Simulation summary

ordered Sn₀.₅GeSi₁.₅N₄ (Pm) by DFT-PBEsol (remark: doubtful: it includes the strain energy of another functional's geometry) → ΔH_f -0.47 eV per atom
ZrHfCN (R3m) by PET-OMAD-S (machine-learned potential) → ΔH_f -1.54 eV per atom
NbRu₂Al (P4/mmm) by revPBE → ΔH_f -0.60 eV per atom
ordered SrHf₀.₅Zr₀.₅O₃ (C2/m) by MACE-MPA-0 (machine-learned potential) → ΔH_f -3.48 eV per atom
MnFePtPd (P4mm) by DFT-PBEsol (remark: not the ground state) → ΔH_f -0.10 eV per atom
FePd₃ (Pmmm) by PET-OMat-S (machine-learned potential) → ΔH_f -0.09 eV per atom [measured: FePd3 (Pm-3m): formation enthalpy -63.99 kJ/mol (high-temperature direct synthesis calorimetry)]
PdNiGeSi (Pm) by DFT-PBE → ΔH_f -0.43 eV per atom
AuBiS2 (P-6m2) by DFT-PBE → ΔH_f -0.19 eV per atom
TaWSe₄ (P-6m2) by SCAN (remark: doubtful: it includes the strain energy of another functional's geometry) → ΔH_f -0.66 eV per atom
IrPdNiSi6 (Imm2) by DFT-PBEsol → ΔH_f -0.46 eV per atom
TiMoN₂ (P4/mmm) by DFT-PBEsol → ΔH_f -1.14 eV per atom
Co₂FeCd (P4/mmm) by DFT-PBEsol → ΔH_f 0.14 eV per atom
Li₂AuAlN₂ (Pmn2₁) by PET-MAD-S 1.6 (machine-learned potential) → ΔH_f -0.50 eV per atom
B2 rubidium bromide by DFT (LDA) → ΔH_f -1.99 eV per atom [measured: RbBr (cubic, Fm-3m): formation enthalpy -394.6 kJ/mol, or -2.045 eV/atom (298 K)]
MnGeTe₂ (Pmmm) by rSCAN (remark: doubtful: it includes the strain energy of another functional's geometry) → ΔH_f -0.23 eV per atom
B₄P₃N (P-43m) by DFT-PBE → ΔH_f -0.28 eV per atom
pentaniobium trisilicide (P6₃/mcm) by PET-MAD-S 1.6 (machine-learned potential) → ΔH_f -0.63 eV per atom [measured: Nb5Si3 (I4/mcm): formation enthalpy -452.2 kJ/mol]
GaB3N3P (Pmm2) by PBE+D3(BJ) → ΔH_f -0.35 eV per atom
PbSiO₄ (Cmmm) by SevenNet-0+D3(BJ) (machine-learned potential) → ΔH_f -1.63 eV per atom
indium orthotantalate (P-4m2) by DFT-PBEsol → ΔH_f -2.33 eV per atom
ScP2S4Br (P4/mmm) by PET-MAD-S 1.6 (machine-learned potential) → ΔH_f -0.56 eV per atom
AgIn₂Sn₂ (Fmm2) by DFT-PBEsol → ΔH_f 0.05 eV per atom
ReMoTe₄ (Pm) by rVV10 → ΔH_f -0.03 eV per atom
ordered Sn₀.₂₅Ge₀.₃₇₅Si₀.₃₇₅ (P3m1) by DFT-r2SCAN (remark: doubtful: it includes the strain energy of another functional's geometry) → ΔH_f 0.11 eV per atom
zinc germanium dinitride (R3m) by MACE-MPA-0+D3(BJ) (machine-learned potential) → ΔH_f -0.16 eV per atom
Sr₂SnNbO₆ (P4/mmm) by SevenNet-l3i5 (machine-learned potential) → ΔH_f -2.46 eV per atom
HfSi5C3Ge3 (P3m1) by PET-OMat-S (machine-learned potential) → ΔH_f 0.09 eV per atom
lanthanum aluminium oxide (Imma) by MACE-MPA-0+D3(BJ) (machine-learned potential) → ΔH_f -3.58 eV per atom [measured: LaAlO3 (perovskite, R-3c): formation enthalpy -1801.6 kJ/mol, or -3.7345 eV/atom (298 K)]
spinel cadmium gallium oxide (Fd-3m) by SevenNet-0 (machine-learned potential) → ΔH_f -1.67 eV per atom [measured: formation enthalpy -1355 kJ/mol (298 K)]
ordered Ge₀.₂₅Sn₀.₇₅C (R3m) by SCAN (remark: doubtful: it includes the strain energy of another functional's geometry) → ΔH_f 1.06 eV per atom
ordered Ga₀.₈₇₅Al₀.₁₂₅P₀.₂₅As₀.₇₅ (R3) by DFT (LDA) (remark: doubtful: it includes the strain energy of another functional's geometry) → ΔH_f -0.23 eV per atom
KBiRu₂O₆ (Imm2) by DFT-PBEsol (remark: doubtful) → ΔH_f -1.17 eV per atom